Mg3CdZn2Te6 (space group Cm), Li substituting for Zn (site 1 of 2), 16.7% Li by HSE06 -> calculated largest energy gap near the Fermi level 2.489 eV, calculated HOMO-LUMO energy gap ΔE$_{HL}$ 0.000 eV
orthorhombic ScNbO$_{4}$ (space group Pnc2, no. 30) by N12-SX -> calculated largest energy gap near the Fermi level 5.079 eV, calculated HOMO-LUMO energy gap ΔE$_{HL}$ 5.079 eV [observed: ScNbO4 (P2/c): optical gap 4.8 eV (from a fit with excitons, not a Tauc plot, at room temperature, by diffuse reflectance, on a powder)]
cubic Bi$_{4}$Si$_{3}$O$_{12}$ (space group I$\bar{4}$3d, no. 220) by revM11 -> calculated largest energy gap near the Fermi level 10.43 eV, calculated HOMO-LUMO energy gap ΔE$_{HL}$ 10.43 eV [observed: optical gap 4.35 eV (single crystal, transmission cut-off wavelength)]
alpha-V$_{2}$O$_{5}$ (space group Pmmn, no. 59), substitutional Zn on the vanadium site (Zn$_\text{V}$), 1 in 8 by RS-DDH -> calculated largest energy gap near the Fermi level 1.022 eV, calculated HOMO-LUMO energy gap ΔE$_{HL}$ 0.854 eV, net μ$_{spin}$ per cell 3 Bohr magnetons, largest on-site spin moment 1.732 Bohr magnetons [observed: undoped V2O5 (Pmmn): band gap 2.24 eV (single crystal)]
Sr2HgO2Br2 (space group C2/m), Zn substituting for Hg, 1 in 4 by HISS -> calculated largest energy gap near the Fermi level 5.255 eV, calculated HOMO-LUMO energy gap ΔE$_{HL}$ 5.255 eV
cubic AlN (space group F$\bar{4}$3m, no. 216) by SCAN0 -> calculated largest energy gap near the Fermi level 5.707 eV, calculated HOMO-LUMO energy gap ΔE$_{HL}$ 5.707 eV [observed: band gap 5.34 eV (zinc blende, indirect)]
monoclinic ordered In$_{0.625}$Al$_{0.375}$P$_{0.875}$Sb$_{0.125}$ (space group Pm, no. 6), substitutional As on the P site (AsP) (site 7 of 7), 1 in 14 by WC -> calculated largest energy gap near the Fermi level 0.589 eV, calculated HOMO-LUMO energy gap ΔE$_{HL}$ 0.589 eV
NbSe2ICl (space group P-1), Br substituting for Cl, 1 in 6 by HSE06+D3(BJ) -> calculated largest energy gap near the Fermi level 1.811 eV, calculated HOMO-LUMO energy gap ΔE$_{HL}$ 1.811 eV
monoclinic MgGaAlO$_{4}$ (space group C2/m, no. 12), substitutional Ge on the Ga site (GeGa), 1 in 6 by HSE06 -> calculated largest energy gap near the Fermi level 3.360 eV, calculated HOMO-LUMO energy gap ΔE$_{HL}$ 1.008 eV, net μ$_{spin}$ per cell 1 Bohr magnetons, largest on-site spin moment 0.242 Bohr magnetons
double perovskite Rb$_{2}$NaInF$_{6}$, neutral F self-interstitial (F$_\text{i}$), 30-atom cell by RS-DDH (remark: doubtful) -> calculated largest energy gap near the Fermi level 6.710 eV
GeBrAt (space group P3m1), neutral At-on-Br antisite, 27-atom cell by HSE06 -> calculated largest energy gap near the Fermi level 2.067 eV, calculated HOMO-LUMO energy gap ΔE$_{HL}$ 2.067 eV
triclinic Mo$_{2}$RuSe$_{4}$ (space group P$\bar{1}$, no. 2) by r2SCAN+D3(BJ)-ATM -> calculated largest energy gap near the Fermi level 0.556 eV, calculated HOMO-LUMO energy gap ΔE$_{HL}$ 0.556 eV [observed: Mo2RuSe4 (Chevrel phase, R-3): band gap 1.3 eV]